Calculated properties

At the CHGNet 0.3.0 (machine-learned potential) level, AlTlBi2O6 in P4/mmm, #123 shows a mean atomic volume of 13 Å^3/atom.
According to DFT (PBEsol), BiNaSSe in I4_1md, #109 (-1.5% biaxial (110) strain at constant perpendicular cell length) (remark: doubtful: the k-points may have missed a band edge, or a crossing of bands) has an average electron effective mass of 0.12 m₀.
According to PBEsol+D3(BJ), cubic AlP (+1.6% biaxial strain parallel to (001)) has a mean atomic volume of 20 Å^3/atom.
At the DFT (PBEsol) level, RuCo2Si6 in Immm shows a mean atomic volume of 13 Å^3/atom.
At the PBE+D3(BJ) level, AlB2N2P in Cm, #8 ([001] axis strained uniaxially by -1.5%) (remark: without LO-TO splitting) shows an ω_max(Γ) of 1376 cm^-1.
Experimentally, unstrained NbN (Fm-3m) has a C44 of 117 GPa (295 K, neutron scattering), a Poisson's ratio of 0.26 (sound velocity) and a Debye temperature of 363 K (calorimetric, heat capacity). Experimentally, unstrained NbN (hexagonal epsilon-NbN, P63/mmc) has a longitudinal speed of sound of 8.77 km/s (ceramic, 300 K, ultrasonic interferometry) and a transverse speed of sound of 4.91 km/s (ceramic, 300 K, ultrasonic interferometry). At the DFT (PBE) level, NbN in Fm-3m, #225 (in the ZrN lattice) shows a c44 of 62.49 GPa, a polycrystalline Poisson's ratio ν (Hill average) of 0.297, a longitudinal wave velocity of the polycrystalline aggregate of 6.287 km/s, a transverse sound velocity vt of the polycrystalline aggregate of 3.376 km/s and a Debye temperature (elastic) of 488.8 K.
According to optB88-vdW, ordered Cd0.75Zn0.25S in Cm, #8 has an average electron effective mass of 0.13 m₀.
According to DFT (PBE), ScBSe3 in I-4m2, #119 (+3% biaxial strain parallel to (001)) (remark: doubtful) has a DOS within ~0.2 eV of EF of 0.194 states/eV per atom.
At the DFT (PBE) level, SrCd3F8 in Pm-3m shows a mean atomic volume of 14 Å^3/atom.
According to DFT (PBE), NbKS3 in R3m, #160 (remark: without LO-TO splitting) has an ω_max(Γ) of 383 cm^-1.
At the r2SCAN meta-GGA level, Pt2KS3 in R-3m, #166 shows a calculated min. direct gap of 1.399 eV.
At the PET-MAD-S 1.6 (machine-learned potential) level, Y2TaNbO8 in P-4m2 (-1.5% biaxial strain in the (100) plane) shows a strain energy Es of 6.734 meV per atom and a ⟨σ∥⟩ (tension positive) of -5.008 GPa.
At the r2SCAN meta-GGA level, SnHf3O8 in C222, #21 (remark: doubtful) shows a harmonic mean of the directional hole effective masses of 2.827 m₀.
At the Stillinger-Weber (force field) level, ordered CdS0.5Se0.5 in P-4m2, #115 ([100] axis strained uniaxially by -2%) shows a mean atomic volume of 26 Å^3/atom.
Measurements on RuS2 (Pa-3) find a volume of 14.72 Å³/atom (diffraction). At the r2SCAN meta-GGA level, pyrite-type RuS2 in Pa-3, #205 shows a mean atomic volume of 15 Å^3/atom.
According to DFT (PBE), Mn2SrAs2 in P-3m1, #164 (+0.8% biaxial strain parallel to (0001)) has a net spin moment of 0.0 μ_B/atom.